DFT results

formula; space group; case; measured; theory; remark; result
Ca2MnIr4P3; P-4m2; -; -; PET-OMat-S (machine-learned potential); not the ground state; B0 148 GPa
Sn₆PtSr₂; P3̄m1; -; -; r2SCAN+SOC; -; mean atomic volume 27.0 A^3/atom
GaFe₃; -; (101̄0)-oriented film, about 13 Å thick, with Ni for the outermost Fe; -; BEEF-vdW; -; "mean density of states in a window of roughly ±0.2 eV centred on EF 0.751 states/eV per atom; spin polarization near EF -44.71 %; maximum site-projected spin moment 2.384 μ_B"
Li3TaO4; P2/c; -; Li3TaO4 (alloy, Fm-3m): band gap = 4.65 eV; vdW-DF-cx; -; "calculated largest gap near EF 4.457 eV; calculated HOMO-LUMO gap 4.457 eV"
BiMgRb; P4/nmm; -; -; PBEsol; -; mh* (harmonic average over directions) 0.397 mₑ
Sn₂InTe₄(110); I4̄2d; 11.1 Å film; -; WC; -; work function φ 4.41 eV
Eu₂H₃Br; P3̄m1; neutral helium interstitial defect, 24-atom cell; -; PBEsol+SOC; doubtful; "M_tot per cell 55.69 μ_B; maximum site-projected spin moment 6.598 μ_B; maximum magnitude of the site-projected orbital moment 0.136 μ_B"
barium chromate(V); R3̄m; -; -; r2SCAN; -; "spin polarization near EF 100 %; maximum site-projected spin moment 0.851 μ_B"
AlCu₂Ti; Fm3̄m; zirconium dopant on a copper site, 1 in 16; -; LDA; -; mean density of states in a window of roughly ±0.4 eV centred on EF 0.570 states/eV per atom
Sn₄Pb₂S₃Se₃(110); P2/m; 3.6 Å film; -; r2SCAN; -; "average distance from each atom to its closest neighbor 2.610 Å; film thickness (nucleus to nucleus) 3.103 Å; separation of the closest pair of atoms 2.443 Å"
Al₃MnY₃Ge₂; P6̄2m; -; -; MACE-MPA-0 (machine-learned potential); -; B0 73 GPa
perovskite GaYO₃; -; -; -; PBEsol; without LO-TO splitting; ω_max(Γ) 652 cm-1
LaPdGa; P-6m2; Al substituting for Ga, 1 in 12; -; TM; doubtful: it includes the strain energy of another functional's geometry; substitution energy 0.45 eV
MgZnCdHgTe4; I-4; -; -; SCAN+rVV10; -; mean atomic volume 32.2 A^3/atom
MoNb₂Zr; P4/mmm; -; -; MACE-MPA-0 (machine-learned potential); -; mean atomic volume 18.6 A^3/atom
YAuO; P4/nmm; La substituting for Y, 1 in 8; -; PET-MAD-S 1.6 (machine-learned potential); -; substitution energy 0.22 eV